crystal; symmetry; system; measured; theory; remark; result
LiZnH2; P4/mmm; -; -; DFT-LDA; -; "D(E) averaged from about 0.2 eV below to about 0.2 eV above EF 0.157 states/eV per atom; mean Fermi velocity ⟨vF⟩ 9.181 10⁵ m/s"
monoclinic ZrWMo₂N₄; P2/m; at 4.5 GPa; -; GGA-PBEsol; -; volume per atom 10.2 Å3/atom
rhombohedral InAlPAs; R3m; -1% biaxial strain in the (0001) plane; -; DFT-LDA; -; volume per atom 23.2 Å3/atom
HfZr5N6; C2/m; +1.5% uniaxial strain along [010]; -; CHGNet 0.3.0 (machine-learned potential); -; "elastic strain energy 1.135 meV per atom; σ_uniaxial (tensile > 0) 1.939 GPa"
trigonal ZrPtS₂Se₂; P3̄m1; -; -; PBE+D3(BJ); -; bulk modulus B0 46 GPa
B2 AuCd; Pm-3m; -; volume 18.30 Å³/atom (diffraction); PET-OMat-S (machine-learned potential); -; volume per atom 19.5 Å3/atom
hcp Cu; P6₃/mmc; -; -; DFT-LDA; doubtful; total energy with respect to the body-centered cubic phase -35.40 meV per atom
ordered Hf₀.₅Ti₀.₅S₂; -; sheet, +3% biaxial strain in its plane; -; revTPSS; -; IP 6.42 eV
LaLuAl2O6; R32; -; -; HSE; -; calculated minimum direct band gap 6.721 eV
monoclinic SnSi₂S₆; C2; -; -; MACE-MPA-0+D3(BJ) (machine-learned potential); -; "Hill shear modulus 17.36 GPa; aggregate Young's modulus Y (VRH) 44.30 GPa; Poisson's ratio (Voigt–Reuss–Hill average) 0.276; polycrystalline P-wave velocity 4.345 km s⁻¹; polycrystalline transverse sound velocity 2.417 km s⁻¹; θD^el 282.6 K"
trigonal ordered In₀.₅Al₀.₅N; P3m1; -; In0.5Al0.5N (alloy, wurtzite, P63mc): optical gap 2.56 eV (film, sputtered on sapphire, degenerate n-type 10^20-10^21 cm-3, Burstein-Moss shifted); GW (G0W0@PBE); -; calculated bandgap energy 1.38 eV
hexagonal In₂ScGaO₆; P6̄m2; -; -; MACE-MPA-0 (machine-learned potential); -; bulk modulus B0 152 GPa
trigonal HfVMoN₃; P3m1; at 4.5 GPa; -; MACE-MPA-0 (machine-learned potential); -; volume per atom 10.3 Å3/atom
tetragonal SrCaPbTiO₆; I4̄; -; -; MACE-MPA-0 (machine-learned potential); -; minimum optical phonon frequency ω_min at the Γ point (imaginary modes negative) -127.9 cm-1
In4N3Cl3; Cm; -1% biaxial strain in the (001) plane; -; GGA-PBEsol; -; "elastic strain energy 1.107 meV per atom; average of the two in-plane principal stresses (tension taken as positive) -0.794 GPa"
rhombohedral ordered Ge₀.₅Si₂.₅N₄; R3̄m; at 9 GPa; -; PET-OMAD-S (machine-learned potential); -; volume per atom 8.3 Å3/atom
trigonal Hf₂TiO₆; P3̄m1; at 5 GPa; -; GGA-PBEsol; -; dilatation ΔV/V -1.819 %
CdHgZn2Se4; P3m1; -; -; Stillinger-Weber (force field); without LO-TO splitting; highest Γ-point phonon frequency 321 cm-1
tetragonal CdSnSb₂; I4̄2d; +0.75% biaxial strain in the (001) plane; -; GGA-PBEsol; -; calculated bandgap energy 0.00 eV
orthorhombic ordered Hf₂.₅Zr₂.₅Pt₃; Amm2; +0.5% biaxial strain in the (001) plane; -; r²SCAN; -; volume per atom 19.6 Å3/atom
orthorhombic ordered Ge₀.₂₅Si₀.₇₅O₂; Cmmm; -0.8% biaxial strain in the (001) plane; -; PET-OMAD-S+D3(BJ) (machine-learned potential); -; "elastic strain energy 1.630 meV per atom; average of the two in-plane principal stresses (tension taken as positive) -4.115 GPa"
trigonal PdNi₂; P3̄m1; +1% uniaxial strain along [0001]; -; GGA-PBEsol; doubtful: the run may have ended in a false, metastable or unconverged electronic or spin state; "D(E) averaged from about 0.2 eV below to about 0.2 eV above EF 1.192 states/eV per atom; mean Fermi velocity ⟨vF⟩ 2.775 10⁵ m/s; largest atomic spin magnetic moment 0.000 Bohr magnetons; elastic strain energy 2.976 meV per atom; σ_uniaxial (tensile > 0) 32.84 GPa"
Sb₂Te₃; -; sheet, +2% uniaxial strain in its plane, at right angles to a shortest lattice vector; -; HSE06@PBE; -; calculated minimum direct band gap 1.155 eV
Cu3TeS3Cl; R3m; -; volume 20.34 Å³/atom (293 K, diffraction); GGA-PBEsol; -; volume per atom 19.4 Å3/atom